With LDA, we obtain for cubic FeIr7 (Fm-3m) (at 5 gigapascals) (remark: not the ground state) a magnetic moment of 0.00 Bohr magnetons per atom.
Calculations on cubic TiIrCoAl (F-43m) (at 8 gigapascals) with HSE06 yield a magnetic moment of 0.25 Bohr magnetons per atom.
With GGA-PBEsol, we obtain for rhombohedral Mg2Co3Ga (R-3m) (-1% (0001) biaxial strain) a magnetic moment of 0.61 Bohr magnetons per atom.
With DD-r2SCANH, we obtain for rhombohedral NiSnF6 (R-3) a magnetic moment of 0.25 Bohr magnetons per atom.
With GGA-PBEsol, we obtain for cubic Mn2CoSn (F-43m) (-1.2% uniaxial strain parallel to [111]) (remark: doubtful) a magnetic moment of 0.75 Bohr magnetons per atom. In experiments on unstrained Mn2CoSn (F-43m), the saturation moment per atom is 0.745 μB (polycrystal, 5 K, SQUID).
Calculations on rhombohedral Zr2VAl3 (R-3m) (-1.2% uniaxial strain parallel to [0001]) with r²SCAN yield a magnetic moment of 0.20 Bohr magnetons per atom.
With WC, we obtain for half-Heusler ErPtSb a magnetic moment of 0.91 Bohr magnetons per atom.
With WC, we obtain for Cu2CdVS2Se2 (Fmm2) (on the lattice of Cu2CdSnS2Se2) a magnetic moment of 0.12 Bohr magnetons per atom.
With GAM, we obtain for Co4Rh (I4/m) a magnetic moment of 1.66 Bohr magnetons per atom.
With r2SCAN+rVV10, we obtain for rhombohedral MnPd3 (R-3m) a magnetic moment of 1.21 Bohr magnetons per atom.
Calculations on L10 CoPt (P4/mmm) (+2% uniaxial strain parallel to [001]) with optB88-vdW yield a magnetic moment of 1.10 Bohr magnetons per atom. Experiment gives unstrained CoPt (P4/mmm) a net moment of 1.2 μB/atom.
Calculations on monoclinic Cr2P2O7 (C2/m) with mTASK (remark: not the ground state) yield a magnetic moment of 0.73 Bohr magnetons per atom.
With GGA-PBEsol, we obtain for monoclinic Zn3Pt6CoNi2 (C2/m) (in the Mg3Pt6CoNi2 lattice) a magnetic moment of 0.34 Bohr magnetons per atom.
With r²SCAN, we obtain for tetragonal FeGa2Te4 (P-42m) (-1.2% uniaxial strain parallel to [001]) (remark: not the ground state) a magnetic moment of 0.57 Bohr magnetons per atom.
Calculations on rhombohedral TiV2MoO6 (R3) (-2.4% (11-20) biaxial strain) with GGA-PBEsol yield a magnetic moment of 0.20 Bohr magnetons per atom.
With SCAN+rVV10, we obtain for hexagonal AgCuV2O4 (P-6m2) a magnetic moment of 0.40 Bohr magnetons per atom.